At the PBEsol level, Sr3Cu2Sc2O5S2 in I4/mmm shows a volume per atom of 14.9 Å^3/atom. Experiment gives it a volume of 15.42 Å³/atom (diffraction).

At the HSEsol level, TlBiTe2 in R-3m shows a volume per atom of 33.9 Å^3/atom.

According to r²SCAN, B19 MoPt has a volume per atom of 15.1 Å^3/atom.

According to BLYP, SmCrO3 in Pnma has a volume per atom of 11.9 Å^3/atom. When SmCrO3 (Pm-3m) is measured, the volume is 11.50 Å³/atom (diffraction).

At the HSEsol level, vacancy-ordered double perovskite Cs2SnBr6 in Fm-3m shows a volume per atom of 35.2 Å^3/atom.

According to r²SCAN0, Rb2ZrF6 in P-3m1 has a volume per atom of 17.0 Å^3/atom. In experiments on it, the volume is 17.60 Å³/atom (diffraction).

At the RPBE level, YRh2 in Fd-3m shows a volume per atom of 18.3 Å^3/atom. In experiments on it, the volume is 17.49 Å³/atom (diffraction).

At the PBEsol level, Mn2Mo3O8 in P63mc shows a volume per atom of 11.1 Å^3/atom. Experimentally, Mn2Mo3O8 (P63mc) has a volume of 11.48 Å³/atom (293 K, diffraction).

According to r²SCAN+rVV10, CeB4 in P4/mbm has a volume per atom of 10.4 Å^3/atom. In the lab, it shows a volume of 10.64 Å³/atom (diffraction).

At the r²SCAN-L level, orthorhombic CsPbBr3 in Pnma shows a volume per atom of 40.2 Å^3/atom. In experiments on it, the volume is 39.66 Å³/atom (293 K, diffraction).

According to PBE, rhombohedral BiI3 in R-3 has a volume per atom of 51.9 Å^3/atom. Measurements on BiI3 (R-3) find a volume of 42.23 Å³/atom (diffraction).

According to PBEsol, CsLaP4O12 in P21 has a volume per atom of 16.4 Å^3/atom. Measurements on it find a volume of 16.23 Å³/atom (293 K, diffraction).

At the revPBE level, monoclinic TlGaSe2 (remark: it relaxed far from the starting structure) shows a volume per atom of 32.4 Å^3/atom. In experiments on TlGaSe2 (C2/c), the volume is 28.00 Å³/atom (diffraction).

At the PET-MAD (a learned potential that was trained on r²SCAN), at its own relaxed structure and not DFT's level, RhGa3 in P42/mnm shows a volume per atom of 17.4 Å^3/atom. When RhGa3 (Cmc21) is measured, the volume is 15.56 Å³/atom (diffraction).

According to MACE-MPA-0 (a learned potential that was trained on PBE), at its own relaxed structure and not DFT's, δ-TaN has a volume per atom of 11.0 Å^3/atom. Experimentally, TaN (P6/mmm) has a volume of 11.28 Å³/atom (diffraction).

At the PBEsol level, zinc-blende AlAs in F-43m shows a volume per atom of 22.9 Å^3/atom. When it is measured, the volume is 22.67 Å³/atom (diffraction).

According to PBE0, rock-salt YSb in Fm-3m has a volume per atom of 29.7 Å^3/atom. As measured, it has a volume of 29.28 Å³/atom (diffraction).

According to r²SCAN0, cubic SrGeO3 has a volume per atom of 10.7 Å^3/atom. Measurements on SrGeO3 (C2/c) find a volume of 15.91 Å³/atom (293 K, diffraction).

According to PBE, BeSO4 in I-4 has a volume per atom of 12.3 Å^3/atom. Experiment gives BeSO4 (I-4) a volume of 11.59 Å³/atom (diffraction).

According to MS2, Rh2O3 in R-3c has a volume per atom of 10.6 Å^3/atom.

According to BLYP, marcasite-type OsP2 has a volume per atom of 15.8 Å^3/atom. In the lab, it shows a volume of 14.45 Å³/atom (120 K, diffraction).

At the HSE06 level, CsTbCdSe3 in Cmcm shows a volume per atom of 32.5 Å^3/atom. In the lab, CsTbCdSe3 (Cmcm) shows a volume of 31.23 Å³/atom (153 K, diffraction).

At the r²SCAN+rVV10 level, La2O2Te in I4/mmm shows a volume per atom of 22.1 Å^3/atom. Measurements on it find a volume of 22.26 Å³/atom (diffraction).

At the SCAN level, phenacite-type Li2WO4 shows a volume per atom of 13.4 Å^3/atom. When Li2WO4 (R-3) is measured, the volume is 13.61 Å³/atom (diffraction).

According to B3LYP, γ-InSe in R3m (remark: it relaxed far from the starting structure) has a volume per atom of 48.5 Å^3/atom.

According to r²SCAN+rVV10, FeAl in Pm-3m has a volume per atom of 12.5 Å^3/atom. Experiment gives it a volume of 12.32 Å³/atom (diffraction).

At the HSE06 level, 1T-VSe2 shows a volume per atom of 23.4 Å^3/atom.

At the optB88-vdW level, TbB4 in P4/mbm shows a volume per atom of 10.2 Å^3/atom. In the lab, TbB4 (P4/mbm) shows a volume of 10.25 Å³/atom (diffraction).

At the PET-MAD (a learned potential that was trained on r²SCAN), at its own relaxed structure and not DFT's level, orthorhombic BaI2 in Pnma shows a volume per atom of 42.8 Å^3/atom. Experiment gives BaI2 (Pnma) a volume of 42.18 Å³/atom (diffraction).

At the BEEF-vdW level, Ba2In2Se5 in Pbca shows a volume per atom of 32.9 Å^3/atom. Experimentally, it has a volume of 30.57 Å³/atom (diffraction).

At the PBE level, SmPd2Al3 in P6/mmm shows a volume per atom of 18.1 Å^3/atom. In experiments on it, the volume is 17.76 Å³/atom (diffraction).

At the HSE06+D3 level, EuB6 in Pm-3m shows a volume per atom of 10.1 Å^3/atom. Measurements on it find a volume of 10.51 Å³/atom (diffraction).